Relaxed structures from a DFT study of Ti on Cd's site in CdS (F-43m)

They can include metastable forms and reference structures, such as a clean host or a free molecule. Learned potentials proposed many of the starting structures, and made any amorphous part.

A periodic cell (Cd26S27Ti, charge +2), relaxed in r2SCAN:
54
Lattice="-8.8163 0 8.8163 0 8.8163 8.8163 -8.8163 8.8163 0" pbc="T T T"
Cd -2.982 2.985 0.069
Cd -5.85 5.857 0.051
Cd -5.878 2.942 2.941
Cd -2.942 5.882 2.946
Cd -2.963 0.06 2.967
Cd -0.064 2.981 2.975
Cd -8.756 5.844 2.973
Cd -5.855 8.77 2.963
S -4.406 4.4 4.41
S -7.354 7.354 4.418
S -10.27 10.272 4.42
Cd -5.843 0.06 5.841
Cd -0.054 5.856 5.85
Cd -2.971 8.768 5.848
Cd -2.937 2.944 5.878
Cd -8.762 2.968 5.852
Cd -11.743 5.898 5.886
Cd -5.872 5.879 5.873
Cd -8.812 8.819 5.91
Cd -5.889 11.753 5.887
S -10.285 7.346 7.347
S -7.344 10.286 7.346
S -7.36 4.418 7.356
S -4.416 7.355 7.356
S -13.212 10.27 7.358
S -10.273 13.213 7.359
Cd -5.843 2.979 8.747
Cd -8.815 5.918 8.815
Cd -2.964 5.857 8.766
Cd -11.722 8.82 8.821
Cd -5.91 8.82 8.812
Cd -8.815 11.729 8.816
Ti -8.814 17.604 8.823
S -16.311 10.147 10.133
S -10.166 16.285 10.165
S -10.274 4.42 10.276
S -7.346 7.346 10.286
S -13.215 7.355 10.279
S -10.286 10.287 10.287
S -4.418 10.27 10.276
S -13.226 13.222 10.286
S -7.354 13.211 10.275
Cd -5.888 5.895 11.743
Cd -8.819 8.822 11.721
Cd -11.747 11.752 11.743
S -10.276 7.359 13.218
S -13.226 10.291 13.224
S -7.36 10.271 13.216
S -16.16 13.224 13.223
S -10.288 13.218 13.229
S -13.221 16.162 13.221
S -13.222 13.224 16.16
S -10.131 10.138 16.322
S -16.281 16.29 16.284

A periodic cell (Cd26S27Ti, atomic moments summing to 1.6 μB), relaxed in r2SCAN:
54
Lattice="-8.8163 0 8.8163 0 8.8163 8.8163 -8.8163 8.8163 0" pbc="T T T"
Cd -2.933 0 2.932
Cd -5.88 2.946 2.937
S -4.407 4.406 4.409
S -7.347 7.348 4.404
S -10.284 10.285 4.407
Cd -5.883 0 5.882
Cd -8.824 2.932 5.894
Cd -2.937 2.947 5.879
Cd -11.755 5.885 5.878
Cd -5.875 5.891 5.875
Cd -8.817 8.824 5.877
S -7.343 4.41 7.344
S -10.285 7.344 7.348
S -4.403 7.348 7.349
S -13.225 10.285 7.347
S -7.347 10.284 7.349
S -10.284 13.227 7.347
Cd -11.739 2.932 8.809
Cd -5.893 2.933 8.822
Cd -8.817 5.881 8.816
Cd -11.756 8.824 8.815
Cd -5.877 8.824 8.817
Cd -8.817 11.766 8.815
Cd -11.75 14.707 8.827
Ti -8.811 17.592 8.822
S -16.213 10.234 10.235
S -10.289 4.41 10.29
S -13.228 7.348 10.286
S -7.346 7.344 10.286
S -10.284 10.284 10.285
S -4.405 10.284 10.287
S -13.228 13.218 10.282
S -7.346 13.226 10.286
S -10.249 16.193 10.253
Cd -8.81 2.934 11.74
Cd -14.703 8.834 11.746
Cd -11.758 5.891 11.758
Cd -5.878 5.885 11.753
Cd -8.816 8.823 11.755
Cd -11.754 11.763 11.751
Cd -8.826 14.703 11.752
S -10.285 7.348 13.23
S -13.223 10.289 13.226
S -7.346 10.284 13.227
S -16.164 13.219 13.221
S -10.285 13.216 13.23
S -13.223 16.164 13.224
Cd -11.745 8.834 14.705
Cd -14.697 11.764 14.696
Cd -17.622 14.706 14.698
S -10.23 10.23 16.22
S -13.218 13.217 16.166
S -16.196 16.194 16.199
Cd -14.697 14.705 17.622

A periodic cell (Cd26S27Ti, charge -2), relaxed in r2SCAN:
54
Lattice="-8.8163 0 8.8163 0 8.8163 8.8163 -8.8163 8.8163 0" pbc="T T T"
Cd -2.955 2.944 0.024
Cd -5.837 5.863 0.033
Cd -5.848 2.985 2.878
Cd -0.032 2.958 2.969
Cd -5.835 8.779 2.999
S -4.385 4.423 4.386
S -7.379 7.319 4.384
S -10.299 10.254 4.377
Cd -2.865 2.991 5.834
Cd -5.847 5.934 5.841
Cd -0.035 5.871 5.856
Cd -8.81 8.821 5.861
Cd -2.972 8.793 5.87
Cd -5.882 11.745 5.887
Cd -5.993 0.162 6.013
Cd -8.677 2.861 5.957
S -7.337 4.525 7.328
S -10.293 7.341 7.319
S -13.069 10.307 7.309
S -4.39 7.322 7.377
S -7.36 10.278 7.357
S -10.295 13.26 7.372
Ti -8.302 0.493 8.352
Cd -6.015 2.782 8.633
Cd -8.815 5.938 8.813
Cd -11.698 8.832 8.822
Cd -5.868 8.822 8.81
Cd -8.811 11.786 8.814
Cd -11.769 14.694 8.936
S -13.338 13.118 10.216
S -10.266 16.223 10.228
S -10.259 4.401 10.262
S -7.324 7.344 10.298
S -13.201 7.367 10.272
S -16.246 10.171 10.332
S -10.285 10.327 10.293
S -4.385 10.261 10.296
S -7.365 13.26 10.294
Cd -11.731 5.896 11.736
Cd -8.822 8.833 11.713
Cd -8.936 14.725 11.725
Cd -11.777 11.817 11.754
Cd -14.649 14.68 11.75
Cd -11.766 17.52 11.754
S -7.319 10.305 13.109
S -10.27 7.366 13.217
S -13.213 10.303 13.235
S -16.164 13.221 13.229
S -10.244 13.157 13.286
S -13.326 16.204 13.313
Cd -11.761 14.692 14.642
S -10.257 10.201 16.233
S -13.212 13.214 16.162
S -16.272 16.152 16.283

A periodic cell (Cd26S27Ti, charge -2, atomic moments summing to 1.6 μB), relaxed in r2SCAN:
54
Lattice="-8.8163 0 8.8163 0 8.8163 8.8163 -8.8163 8.8163 0" pbc="T T T"
Cd -5.873 2.937 2.941
Cd -8.818 5.885 2.933
S -4.407 4.407 4.409
S -7.345 7.345 4.408
S -10.284 10.28 4.407
Cd -2.941 2.94 5.875
Cd -11.756 5.885 5.878
Cd -5.88 5.879 5.881
Cd -8.816 8.821 5.878
Cd -5.882 11.761 5.881
S -7.349 4.398 7.35
S -10.284 7.344 7.348
S -4.405 7.345 7.348
S -13.226 10.28 7.347
S -7.347 10.283 7.349
S -10.286 13.22 7.346
Ti -8.813 0.015 8.82
Cd -14.703 5.889 8.813
Cd -8.817 5.879 8.816
Cd -11.755 8.821 8.816
Cd -5.878 8.821 8.816
Cd -14.697 11.751 8.825
Cd -8.817 11.759 8.815
Cd -11.742 14.71 8.822
S -16.208 10.239 10.24
S -10.22 16.215 10.227
S -10.283 4.398 10.285
S -13.225 7.346 10.287
S -7.348 7.343 10.285
S -10.284 10.283 10.284
S -4.403 10.277 10.286
S -13.221 13.228 10.281
S -7.344 13.217 10.288
Cd -11.753 11.76 11.749
Cd -11.736 17.62 11.739
Cd -11.753 5.88 11.752
Cd -5.877 5.886 11.754
Cd -14.695 8.828 11.754
Cd -8.817 8.821 11.754
Cd -17.623 11.752 11.753
S -10.286 7.346 13.226
S -13.225 10.298 13.224
S -7.347 10.279 13.228
S -16.165 13.229 13.228
S -10.285 13.224 13.224
S -13.223 16.17 13.224
Cd -8.812 5.894 14.705
Cd -11.756 8.829 14.693
Cd -8.826 11.749 14.698
Cd -14.709 17.621 14.709
S -10.238 10.234 16.213
S -13.225 13.225 16.166
S -16.223 16.218 16.227
Cd -11.751 11.75 17.623

A periodic cell (Cd26S27Ti, charge +1, atomic moments summing to 0.8 μB), relaxed in r2SCAN:
54
Lattice="-8.8163 0 8.8163 0 8.8163 8.8163 -8.8163 8.8163 0" pbc="T T T"
Cd -2.943 2.953 0.025
Cd -5.862 5.867 0.02
Cd -5.88 2.947 2.939
Cd -0.016 2.948 2.938
Cd -8.806 5.879 2.944
Cd -5.869 8.805 2.949
Cd -2.95 0.031 2.953
S -4.407 4.405 4.409
S -7.354 7.348 4.406
S -10.272 10.281 4.41
Cd -5.865 0.03 5.861
Cd -8.802 2.943 5.882
Cd -2.936 2.948 5.877
Cd -11.749 5.889 5.883
Cd -5.875 5.885 5.875
Cd -0.011 5.882 5.874
Cd -8.815 8.821 5.893
Cd -2.948 8.804 5.868
Cd -5.883 11.756 5.884
S -7.355 4.409 7.349
S -10.287 7.344 7.346
S -7.344 10.283 7.348
S -4.407 7.35 7.353
S -13.222 10.279 7.352
S -10.272 13.223 7.352
Cd -5.874 2.954 8.791
Cd -8.816 5.902 8.816
Cd -2.953 5.867 8.796
Cd -11.742 8.822 8.816
Cd -5.891 8.822 8.816
Cd -8.816 11.744 8.816
Ti -8.813 17.613 8.819
S -16.233 10.18 10.182
S -10.232 16.258 10.19
S -10.276 4.41 10.285
S -7.344 7.344 10.288
S -13.224 7.351 10.282
S -10.286 10.283 10.286
S -4.409 10.279 10.282
S -13.228 13.217 10.287
S -7.357 13.223 10.283
Cd -5.882 5.889 11.748
Cd -8.817 8.822 11.739
Cd -11.75 11.755 11.747
Cd -11.758 5.886 11.758
S -10.276 7.349 13.227
S -13.223 10.29 13.226
S -7.358 10.281 13.225
S -16.163 13.22 13.224
S -10.285 13.216 13.229
S -13.223 16.16 13.225
S -13.218 13.216 16.162
S -10.214 10.175 16.273
S -16.214 16.258 16.26

A periodic cell (Cd63S64Ti, charge +2), relaxed in r2SCAN:
128
Lattice="-11.755 0 11.755 0 11.755 11.755 -11.755 11.755 0" pbc="T T T"
Cd -2.977 2.976 0.061
Cd -8.789 8.79 0.051
Cd -5.891 2.948 2.949
Cd -8.808 5.866 2.948
Cd -2.949 5.893 2.95
Cd -5.867 8.809 2.949
Cd -2.967 0.053 2.969
Cd -0.058 2.974 2.973
Cd -11.702 8.783 2.972
Cd -8.79 11.704 2.966
S -4.405 4.403 4.406
S -7.35 7.347 4.407
S -10.298 10.296 4.416
S -13.211 13.21 4.417
Cd -8.809 2.948 5.867
Cd -2.948 2.948 5.891
Cd -5.878 5.878 5.878
Cd -14.691 8.82 5.891
Cd -8.808 8.809 5.89
Cd -2.949 8.81 5.867
Cd -11.754 11.755 5.926
Cd -8.821 14.693 5.89
S -10.293 7.344 7.346
S -7.346 10.291 7.347
S -16.164 13.216 7.346
S -13.218 16.163 7.346
S -7.35 4.403 7.351
S -4.406 7.347 7.35
S -13.228 10.28 7.356
S -10.282 13.227 7.356
Cd -8.784 0.054 8.783
Cd -5.865 2.948 8.808
Cd -11.703 2.967 8.789
Cd -14.691 5.891 8.82
Cd -8.808 5.891 8.807
Cd -2.948 5.867 8.808
Cd -17.62 8.821 8.819
Cd -11.75 8.823 8.822
Cd -5.89 8.809 8.808
Cd -0.053 8.789 8.787
Cd -2.972 11.703 8.787
Cd -14.688 11.761 8.822
Cd -8.823 11.751 8.822
Cd -11.761 14.69 8.822
Cd -5.893 14.693 8.82
Cd -8.821 17.622 8.82
S -10.301 4.415 10.299
S -7.346 7.344 10.293
S -13.23 7.355 10.282
S -16.156 10.28 10.282
S -10.287 10.285 10.287
S -4.416 10.296 10.299
S -19.094 13.209 10.299
S -13.223 13.221 10.288
S -7.356 13.227 10.282
S -16.164 16.162 10.293
S -10.282 16.154 10.282
S -13.212 19.094 10.299
Cd -8.784 2.972 11.697
Cd -8.822 8.823 11.749
Cd -2.967 8.789 11.705
Cd -14.688 14.689 11.749
Cd -17.635 5.88 11.753
Cd -11.756 5.929 11.755
Cd -5.877 5.879 11.758
Cd -14.69 8.824 11.761
Cd -17.586 11.755 11.757
Cd -11.756 11.756 11.755
Cd -5.926 11.756 11.754
Cd -8.823 14.69 11.761
Cd -11.756 17.587 11.755
Ti -11.755 23.503 11.757
S -22.186 13.083 13.079
S -13.087 22.176 13.09
S -13.212 4.417 13.212
S -16.166 7.345 13.219
S -10.282 7.355 13.229
S -19.096 10.297 13.214
S -13.224 10.285 13.224
S -7.355 10.28 13.229
S -16.155 13.227 13.229
S -10.287 13.221 13.224
S -4.417 13.208 13.213
S -19.121 16.143 13.227
S -13.228 16.153 13.228
S -7.346 16.162 13.219
S -16.144 19.119 13.228
S -10.297 19.092 13.213
Cd -8.82 5.892 14.689
Cd -11.762 8.824 14.689
Cd -5.891 8.821 14.69
Cd -14.689 11.751 14.688
Cd -8.822 11.762 14.688
Cd -17.622 14.691 14.69
Cd -11.75 14.689 14.688
Cd -14.692 17.619 14.69
S -19.124 13.226 16.143
S -22.038 16.144 16.145
S -13.228 19.116 16.147
S -16.144 22.036 16.145
S -13.219 7.346 16.166
S -16.165 10.292 16.165
S -10.282 10.281 16.155
S -13.23 13.227 16.155
S -7.346 13.216 16.166
S -16.165 16.161 16.164
S -10.293 16.162 16.166
S -19.102 19.1 16.163
Cd -11.753 5.88 17.634
Cd -8.82 8.821 17.619
Cd -17.635 11.761 17.632
Cd -11.757 11.756 17.585
Cd -5.877 11.753 17.632
Cd -14.692 14.692 17.62
Cd -17.633 17.634 17.632
Cd -11.759 17.631 17.635
S -13.213 10.298 19.096
S -16.145 13.227 19.123
S -10.3 13.209 19.096
S -13.228 16.14 19.124
S -19.103 16.163 19.102
S -22.038 19.121 19.121
S -16.164 19.099 19.102
S -19.12 22.035 19.119
S -16.146 16.143 22.038
S -19.122 19.12 22.038
S -13.081 13.079 22.191
S -22.177 22.178 22.177

A periodic cell (Cd63S64Ti, atomic moments summing to 1.6 μB), relaxed in r2SCAN:
128
Lattice="-11.755 0 11.755 0 11.755 11.755 -11.755 11.755 0" pbc="T T T"
Cd -5.875 2.938 2.937
Cd -8.818 5.88 2.937
S -4.408 4.406 4.409
S -7.347 7.345 4.408
S -10.288 10.286 4.405
S -13.223 13.219 4.405
Cd -5.877 -0.001 5.877
Cd -8.818 2.938 5.881
Cd -2.937 2.939 5.874
Cd -11.756 5.874 5.882
Cd -5.878 5.88 5.877
Cd -14.693 8.817 5.879
Cd -8.818 8.821 5.875
Cd -11.756 11.756 5.877
Cd -8.818 14.694 5.877
S -7.347 4.406 7.347
S -10.284 7.345 7.346
S -4.408 7.345 7.347
S -13.224 10.283 7.348
S -7.346 10.284 7.347
S -16.163 13.222 7.346
S -10.286 13.221 7.348
S -13.224 16.161 7.347
Cd -11.759 2.925 8.832
Cd -5.88 2.939 8.817
Cd -14.692 5.876 8.819
Cd -8.818 5.878 8.817
Cd -2.938 5.881 8.817
Cd -17.631 8.817 8.816
Cd -11.755 8.817 8.816
Cd -5.875 8.821 8.818
Cd -14.694 11.756 8.816
Cd -8.817 11.756 8.817
Cd -11.756 14.694 8.816
Cd -5.877 14.694 8.819
Cd -8.817 17.631 8.816
S -10.288 4.404 10.288
S -13.224 7.345 10.286
S -7.345 7.345 10.285
S -16.162 10.283 10.286
S -10.286 10.283 10.286
S -4.405 10.286 10.289
S -19.105 13.219 10.287
S -13.224 13.221 10.286
S -7.347 13.221 10.287
S -16.163 16.161 10.286
S -10.286 16.16 10.286
S -13.222 19.103 10.287
Cd -14.678 2.925 11.751
Cd -8.832 2.925 11.759
Cd -17.628 5.875 11.754
Cd -11.755 5.878 11.755
Cd -5.881 5.875 11.756
Cd -14.694 8.817 11.755
Cd -8.817 8.817 11.754
Cd -17.633 11.757 11.754
Cd -11.755 11.756 11.755
Cd -5.878 11.756 11.756
Cd -14.694 14.695 11.754
Cd -8.817 14.695 11.755
Cd -11.755 17.635 11.754
Cd -14.688 20.579 11.762
Ti -11.756 23.501 11.753
S -13.222 4.405 13.223
S -16.164 7.346 13.226
S -10.285 7.345 13.225
S -19.105 10.286 13.222
S -13.224 10.283 13.225
S -7.348 10.283 13.225
S -22.09 13.171 13.175
S -16.162 13.221 13.224
S -10.285 13.221 13.225
S -4.405 13.218 13.224
S -19.111 16.151 13.221
S -13.224 16.16 13.224
S -7.346 16.16 13.225
S -16.161 19.1 13.224
S -10.287 19.102 13.223
S -13.178 22.078 13.18
Cd -11.751 2.926 14.678
Cd -14.693 5.878 14.693
Cd -8.818 5.877 14.691
Cd -17.636 8.821 14.692
Cd -11.756 8.817 14.693
Cd -5.879 8.817 14.693
Cd -20.583 11.763 14.682
Cd -14.694 11.756 14.693
Cd -8.817 11.756 14.694
Cd -17.633 14.694 14.691
Cd -11.755 14.694 14.694
Cd -14.694 17.631 14.693
Cd -11.762 20.576 14.689
Cd -14.684 23.505 14.684
S -13.225 7.346 16.165
S -16.163 10.284 16.164
S -10.286 10.283 16.163
S -19.108 13.22 16.157
S -13.224 13.221 16.163
S -7.346 13.222 16.164
S -22.043 16.151 16.154
S -16.163 16.158 16.164
S -10.285 16.16 16.164
S -19.102 19.097 16.162
S -13.223 19.099 16.163
S -16.157 22.039 16.158
Cd -11.754 5.876 17.629
Cd -14.693 8.821 17.636
Cd -8.817 8.817 17.63
Cd -17.632 11.759 17.633
Cd -11.755 11.756 17.633
Cd -14.692 14.694 17.633
Cd -17.633 17.632 17.632
S -13.221 10.286 19.106
S -16.154 13.22 19.111
S -10.287 13.218 19.106
S -13.221 16.149 19.113
S -19.101 16.158 19.102
S -22.041 19.101 19.104
S -16.162 19.096 19.103
S -19.107 22.039 19.107
Cd -14.681 11.762 20.585
Cd -23.503 20.578 20.577
Cd -20.58 23.505 20.58
S -16.153 16.15 22.044
S -19.103 19.1 22.042
S -13.175 13.174 22.09
S -22.085 22.079 22.086
Cd -20.577 20.578 23.502

A periodic cell (Cd63S64Ti, charge +1, atomic moments summing to 0.8 μB), relaxed in r2SCAN:
128
Lattice="-11.755 0 11.755 0 11.755 11.755 -11.755 11.755 0" pbc="T T T"
Cd -2.94 2.94 0.025
Cd -8.807 8.811 0.024
Cd -2.947 0.027 2.945
Cd -5.89 2.948 2.945
Cd -0.02 2.936 2.934
Cd -8.817 5.875 2.943
Cd -11.737 8.819 2.938
Cd -5.868 8.814 2.945
Cd -8.815 11.736 2.939
S -4.405 4.404 4.406
S -7.35 7.348 4.406
S -10.297 10.292 4.408
S -13.213 13.216 4.41
Cd -8.817 2.946 5.872
Cd -2.939 2.946 5.884
Cd -5.878 5.88 5.878
Cd -14.693 8.821 5.886
Cd -8.817 8.815 5.881
Cd -2.94 8.816 5.873
Cd -11.755 11.757 5.904
Cd -8.818 14.692 5.885
S -7.351 4.404 7.35
S -10.295 7.345 7.345
S -4.405 7.348 7.35
S -7.349 10.291 7.343
S -16.162 13.216 7.344
S -13.214 16.164 7.347
S -13.226 10.283 7.351
S -10.283 13.224 7.352
Cd -8.808 0.026 8.809
Cd -11.737 2.933 8.823
Cd -5.866 2.948 8.81
Cd -14.693 5.886 8.82
Cd -8.816 5.886 8.811
Cd -2.939 5.875 8.812
Cd -17.624 8.82 8.818
Cd -11.754 8.823 8.82
Cd -5.889 8.813 8.81
Cd -0.019 8.82 8.818
Cd -2.941 11.735 8.817
Cd -14.691 11.759 8.82
Cd -8.82 11.755 8.821
Cd -11.757 14.691 8.821
Cd -5.886 14.693 8.819
Cd -8.818 17.626 8.82
S -10.298 4.408 10.294
S -7.348 7.342 10.292
S -13.227 7.351 10.284
S -16.16 10.283 10.284
S -10.287 10.286 10.288
S -4.418 10.288 10.289
S -19.093 13.221 10.289
S -13.223 13.221 10.287
S -7.35 13.223 10.285
S -16.161 16.166 10.293
S -10.284 16.157 10.285
S -13.213 19.101 10.294
Cd -8.816 2.941 11.73
Cd -2.949 8.81 11.731
Cd -11.756 5.909 11.755
Cd -14.691 8.823 11.757
Cd -8.82 8.823 11.752
Cd -17.61 11.757 11.754
Cd -11.756 11.757 11.755
Cd -5.902 11.757 11.756
Cd -14.691 14.691 11.752
Cd -8.82 14.691 11.758
Cd -17.635 17.632 11.762
Cd -11.755 17.608 11.755
Ti -11.753 23.482 11.759
S -22.123 13.114 13.115
S -13.158 22.132 13.128
S -13.213 4.408 13.217
S -16.163 7.343 13.219
S -10.283 7.351 13.226
S -19.093 10.289 13.222
S -13.223 10.286 13.223
S -7.35 10.282 13.226
S -16.16 13.224 13.226
S -10.287 13.221 13.223
S -4.418 13.22 13.222
S -19.124 16.139 13.224
S -13.226 16.157 13.225
S -7.349 16.166 13.218
S -16.146 19.118 13.225
S -10.297 19.101 13.217
Cd -14.696 5.887 14.699
Cd -8.818 5.887 14.69
Cd -11.758 8.823 14.689
Cd -5.887 8.82 14.692
Cd -14.692 11.755 14.689
Cd -8.82 11.759 14.69
Cd -17.626 14.693 14.69
Cd -11.754 14.691 14.689
Cd -14.694 17.625 14.69
S -19.123 13.222 16.142
S -22.039 16.136 16.138
S -13.226 19.123 16.14
S -16.144 22.038 16.144
S -13.215 7.345 16.166
S -16.162 10.291 16.167
S -10.284 10.283 16.16
S -13.227 13.224 16.159
S -7.349 13.216 16.168
S -16.164 16.161 16.165
S -10.296 16.163 16.164
S -19.102 19.098 16.165
Cd -8.818 8.821 17.624
Cd -17.633 11.764 17.633
Cd -11.756 11.757 17.605
Cd -14.694 14.691 17.625
Cd -23.5 17.635 17.632
Cd -17.633 17.634 17.633
Cd -11.766 17.633 17.634
Cd -17.633 23.505 17.632
S -13.214 10.293 19.103
S -16.143 13.222 19.125
S -10.297 13.215 19.102
S -13.226 16.134 19.129
S -19.102 16.162 19.102
S -22.039 19.124 19.127
S -16.163 19.098 19.101
S -19.12 22.038 19.121
S -16.142 16.138 22.042
S -19.119 19.118 22.041
S -22.107 22.133 22.14
S -13.14 13.11 22.155
Cd -17.631 17.632 23.503

A periodic cell (Cd26S27Ti, charge +2), relaxed in HSE06 with forces of up to 0.13 eV/Å left:
54
Lattice="-8.8163 0 8.8163 0 8.8163 8.8163 -8.8163 8.8163 0" pbc="T T T"
Cd -2.979 2.984 0.068
Cd -5.847 5.855 0.053
Cd -5.875 2.946 2.943
Cd -2.946 5.881 2.947
Cd -2.967 0.062 2.969
Cd -0.063 2.981 2.974
Cd -8.759 5.844 2.975
Cd -5.849 8.768 2.967
S -4.405 4.401 4.41
S -7.353 7.353 4.412
S -10.273 10.274 4.415
Cd -5.843 0.063 5.842
Cd -8.758 2.971 5.85
Cd -0.055 5.854 5.847
Cd -2.973 8.765 5.846
Cd -2.939 2.947 5.876
Cd -11.744 5.895 5.886
Cd -5.87 5.879 5.87
Cd -8.813 8.821 5.905
Cd -5.888 11.754 5.886
S -10.286 7.345 7.346
S -7.344 10.286 7.346
S -7.355 4.413 7.354
S -4.411 7.352 7.355
S -13.217 10.273 7.357
S -10.275 13.219 7.356
Cd -5.843 2.978 8.75
Cd -8.816 5.912 8.815
Cd -2.967 5.854 8.763
Cd -11.728 8.821 8.819
Cd -5.905 8.821 8.813
Cd -8.816 11.735 8.815
Ti -8.811 17.612 8.817
S -16.32 10.133 10.127
S -10.147 16.3 10.149
S -10.277 4.415 10.279
S -7.345 7.345 10.287
S -13.22 7.354 10.28
S -10.286 10.286 10.287
S -4.413 10.273 10.278
S -13.225 13.221 10.284
S -7.352 13.216 10.277
Cd -5.887 5.894 11.743
Cd -8.819 8.822 11.727
Cd -11.747 11.752 11.743
S -10.278 7.355 13.222
S -13.225 10.287 13.225
S -7.357 10.274 13.22
S -16.162 13.223 13.224
S -10.286 13.216 13.229
S -13.222 16.162 13.223
S -13.223 13.223 16.162
S -10.127 10.126 16.33
S -16.296 16.301 16.3

A periodic cell (Cd26S27Ti, charge +1, net moment 1 μB), relaxed in HSE06:
54
Lattice="-8.8163 0 8.8163 0 8.8163 8.8163 -8.8163 8.8163 0" pbc="T T T"
Cd -2.945 2.95 0.031
Cd -5.86 5.871 0.031
Cd -5.884 2.954 2.946
Cd -0.024 2.953 2.944
Cd -8.796 5.877 2.946
Cd -2.935 5.878 2.947
Cd -5.87 8.797 2.943
Cd -2.952 0.039 2.95
S -4.407 4.406 4.409
S -7.353 7.351 4.408
S -10.274 10.28 4.41
Cd -5.863 0.038 5.865
Cd -8.794 2.949 5.874
Cd -2.932 2.954 5.871
Cd -11.751 5.889 5.884
Cd -5.882 5.877 5.869
Cd -0.021 5.878 5.87
Cd -8.815 8.823 5.891
Cd -2.947 8.797 5.874
Cd -5.881 11.755 5.884
S -10.286 7.346 7.347
S -4.421 7.343 7.344
S -13.21 10.288 7.344
S -7.343 10.282 7.349
S -7.356 4.407 7.352
S -10.274 13.223 7.353
Cd -5.871 2.951 8.785
Cd -8.816 5.9 8.816
Cd -2.956 5.871 8.785
Cd -11.746 8.823 8.814
Cd -5.886 8.823 8.817
Cd -8.816 11.746 8.816
Ti -8.812 17.602 8.821
S -16.24 10.189 10.185
S -10.232 16.247 10.198
S -10.276 4.408 10.281
S -13.211 7.344 10.29
S -7.344 7.346 10.286
S -10.286 10.282 10.285
S -4.421 10.288 10.29
S -13.225 13.219 10.28
S -7.356 13.223 10.281
Cd -5.881 5.89 11.748
Cd -8.817 8.823 11.741
Cd -11.752 11.754 11.748
S -10.277 7.351 13.227
S -13.224 10.278 13.226
S -7.356 10.28 13.224
S -16.163 13.222 13.226
S -10.284 13.22 13.225
S -13.222 16.167 13.225
S -13.221 13.219 16.171
S -10.203 10.183 16.271
S -16.216 16.247 16.251

A periodic cell (Cd26S27Ti, net moment 2 μB), relaxed in HSE06:
54
Lattice="-8.8163 0 8.8163 0 8.8163 8.8163 -8.8163 8.8163 0" pbc="T T T"
Cd -2.934 0.003 2.934
Cd -5.877 2.947 2.939
Cd -8.821 5.883 2.942
S -4.408 4.409 4.409
S -7.346 7.347 4.41
S -10.285 10.284 4.409
Cd -5.881 0.003 5.88
Cd -8.819 2.935 5.889
Cd -2.939 2.948 5.876
Cd -11.754 5.884 5.878
Cd -5.877 5.886 5.878
Cd -8.817 8.824 5.877
S -7.348 4.408 7.348
S -10.285 7.346 7.347
S -4.408 7.348 7.348
S -13.223 10.283 7.347
S -7.346 10.284 7.348
S -10.284 13.225 7.348
Cd -11.743 2.935 8.814
Cd -5.889 2.937 8.817
Cd -14.691 5.884 8.812
Cd -8.817 5.885 8.816
Cd -2.94 5.886 8.82
Cd -11.756 8.824 8.815
Cd -5.878 8.825 8.817
Cd -8.817 11.763 8.816
Ti -8.813 17.609 8.82
S -10.283 4.408 10.285
S -13.223 7.348 10.287
S -7.346 7.346 10.287
S -16.196 10.252 10.252
S -10.284 10.284 10.286
S -4.407 10.283 10.287
S -13.228 13.217 10.284
S -7.347 13.224 10.286
S -10.26 16.182 10.263
Cd -8.814 2.937 11.744
Cd -14.699 8.83 11.75
Cd -11.755 5.886 11.755
Cd -5.879 5.884 11.753
Cd -8.816 8.825 11.755
Cd -11.755 11.761 11.754
S -10.285 7.348 13.225
S -13.223 10.284 13.227
S -7.346 10.283 13.225
S -16.164 13.218 13.221
S -10.283 13.215 13.231
S -13.223 16.163 13.225
Cd -8.812 5.886 14.692
Cd -11.748 8.83 14.701
Cd -14.695 11.761 14.694
S -10.248 10.25 16.202
S -13.218 13.216 16.166
S -16.185 16.182 16.188

A periodic cell (Cd26S27Ti, charge -2), relaxed in HSE06:
54
Lattice="-8.8163 0 8.8163 0 8.8163 8.8163 -8.8163 8.8163 0" pbc="T T T"
Cd -2.949 2.94 0.026
Cd -5.847 5.868 0.035
Cd -5.853 2.975 2.898
Cd -0.034 2.954 2.967
Cd -5.834 8.771 2.994
S -4.384 4.423 4.387
S -7.37 7.319 4.394
S -10.301 10.258 4.388
Cd -2.887 2.98 5.846
Cd -8.743 2.918 5.898
Cd -5.854 5.912 5.854
Cd -0.032 5.881 5.867
Cd -8.81 8.82 5.86
Cd -2.961 8.787 5.872
Cd -5.881 11.746 5.886
Cd -5.949 0.114 5.961
S -7.342 4.471 7.326
S -10.286 7.341 7.325
S -13.124 10.299 7.318
S -4.396 7.325 7.369
S -7.358 10.279 7.355
S -10.294 13.252 7.367
Ti -8.324 0.489 8.375
Cd -5.974 2.828 8.688
Cd -8.804 5.921 8.805
Cd -11.706 8.834 8.814
Cd -5.867 8.822 8.809
Cd -8.812 11.784 8.814
Cd -11.767 14.697 8.914
S -13.315 13.147 10.241
S -10.284 16.195 10.25
S -10.259 4.404 10.264
S -7.329 7.346 10.292
S -13.197 7.364 10.271
S -16.207 10.204 10.329
S -10.28 10.316 10.29
S -4.392 10.264 10.297
S -7.362 13.25 10.297
Cd -11.728 5.895 11.734
Cd -8.81 8.838 11.725
Cd -11.782 11.793 11.747
Cd -8.915 14.727 11.726
Cd -14.672 14.68 11.753
Cd -11.762 17.538 11.751
S -10.267 7.364 13.212
S -13.214 10.292 13.239
S -7.327 10.307 13.158
S -16.171 13.22 13.236
S -10.281 13.187 13.257
S -13.3 16.18 13.284
Cd -11.769 14.697 14.666
S -10.251 10.237 16.196
S -13.217 13.212 16.171
S -16.227 16.177 16.245
